Zn3TlFeO6 (R3m, rhombohedral) by PET-OMat-S (machine-learned potential) (remark: without LO-TO splitting) => highest optical phonon frequency at Γ 558 cm^-1
carbon dioxide (Pbcn, orthorhombic) by PET-MAD-S 1.6+D3(BJ) (machine-learned potential) (remark: without LO-TO splitting) => highest optical phonon frequency at Γ 2316 cm^-1; vs measured: CO2 (alpha-CO2 (cubic), Pa-3): highest zone-centre phonon 2344 cm⁻¹ (film, 65 K, infrared transmission spectroscopy)
Au3TeO3F3 (R3, rhombohedral) by DFT-PBEsol (remark: without LO-TO splitting) => highest optical phonon frequency at Γ 513 cm^-1
MgLi2SiTe4 (I-42m, tetragonal) by PET-OMat-S+D3(BJ) (machine-learned potential) (remark: without LO-TO splitting) => highest optical phonon frequency at Γ 389 cm^-1
Al2Sc3Ga2N7 (I4mm, tetragonal) by MACE-MPA-0 (machine-learned potential) (remark: without LO-TO splitting) => highest optical phonon frequency at Γ 717 cm^-1
CaAg2PbSSe3 (P1) by MACE-MPA-0 (machine-learned potential) (remark: without LO-TO splitting) => highest optical phonon frequency at Γ 263 cm^-1
PbLa2ZrO6 (R32, rhombohedral) by SevenNet-0 (machine-learned potential) (remark: without LO-TO splitting) => highest optical phonon frequency at Γ 667 cm^-1
Fe6CoGe (P4/mmm) by PET-OMat-S (machine-learned potential) (remark: without LO-TO splitting) => highest optical phonon frequency at Γ 301 cm^-1
AlPSnS (P3m1) by rev-vdW-DF2 (remark: without LO-TO splitting) => highest optical phonon frequency at Γ 377 cm^-1
CaHfN2 (P4/nmm, tetragonal) by PET-OMat-S (machine-learned potential) (remark: without LO-TO splitting) => highest optical phonon frequency at Γ 731 cm^-1
Nb2In (Cmcm) by MACE-MPA-0 (machine-learned potential) (remark: without LO-TO splitting) => highest optical phonon frequency at Γ 189 cm^-1
WVO4 (I41md) by MACE-MPA-0 (machine-learned potential) (remark: doubtful: it relaxed to a cell whose proportions differ from the given one's by over 8%; without LO-TO splitting) => highest optical phonon frequency at Γ 708 cm^-1
Mg4PdCu3 (P4/mmm) by SevenNet-0 (machine-learned potential) (remark: without LO-TO splitting) => highest optical phonon frequency at Γ 281 cm^-1
PbSn2S3 (P-3m1, trigonal), on the lattice of PbSn2Se3 by DFT-r2SCAN (remark: without LO-TO splitting) => highest optical phonon frequency at Γ 209 cm^-1
BeCdGeO4 (I-4, tetragonal) by DFT-PBEsol (remark: without LO-TO splitting) => highest optical phonon frequency at Γ 788 cm^-1
Co4Pt3 (Imm2, orthorhombic) by PET-OMat-S (machine-learned potential) (remark: without LO-TO splitting) => highest optical phonon frequency at Γ 240 cm^-1
Ti3MoC4 (R-3m) by PET-MAD-S 1.6 (machine-learned potential) (remark: without LO-TO splitting) => highest optical phonon frequency at Γ 681 cm^-1
BaMoPO6 (P-31c, trigonal) by PET-OMat-S (machine-learned potential) (remark: without LO-TO splitting) => highest optical phonon frequency at Γ 773 cm^-1
Ta4Pd (I4/m, tetragonal) by MACE-MPA-0 (machine-learned potential) (remark: without LO-TO splitting) => highest optical phonon frequency at Γ 146 cm^-1
MnFe2Ni (P4/mmm) by DFT-PBEsol (remark: doubtful; without LO-TO splitting) => highest optical phonon frequency at Γ 283 cm^-1
Cd2Hg3S2Te3 (Cm, monoclinic) by PET-OMAD-S+D3(BJ) (machine-learned potential) (remark: without LO-TO splitting) => highest optical phonon frequency at Γ 273 cm^-1
C3H5AuClN (P21/m), at 0.5 GPa by MACE-MPA-0+D3(BJ) (machine-learned potential) (remark: without LO-TO splitting) => highest optical phonon frequency at Γ 3084 cm^-1
4H-germanium, +1.5% shear strain between [0001] and [11-20] by GFN1-xTB (tight binding) (remark: without LO-TO splitting) => highest optical phonon frequency at Γ 232 cm^-1; vs measured: unstrained Ge (diamond, Fd-3m): highest zone-centre phonon 300.7 cm⁻¹ (single crystal, 298 K, Raman scattering)
Ni5GeAs (P4/mmm) by PET-OMat-S (machine-learned potential) (remark: without LO-TO splitting) => highest optical phonon frequency at Γ 299 cm^-1